HgMg3Se4 (space group Amm2) by DFT (LDA) → largest normal-mode wavenumber at the simulation cell's Brillouin-zone center 315.9 cm-1
NaMnSb (space group P4/nmm), -1% uniaxial strain along [100] by DFT (PBEsol) → largest normal-mode wavenumber at the simulation cell's Brillouin-zone center 204.1 cm-1, maximum local spin moment 3.882 Bohr magnetons, strain energy 0.390 meV/atom, uniaxial stress (tension positive) -0.501 GPa; vs experiment: unstrained NaMnSb (P4/nmm): ordered moment 4.08 μB (for Mn, at 24 K, by neutron diffraction)
FeC4O4 (space group Ibam) by rVV10 → largest normal-mode wavenumber at the simulation cell's Brillouin-zone center 2088 cm-1
Hg3STe2 (space group Cmc21) by DFT (r2SCAN) → largest normal-mode wavenumber at the simulation cell's Brillouin-zone center 248.7 cm-1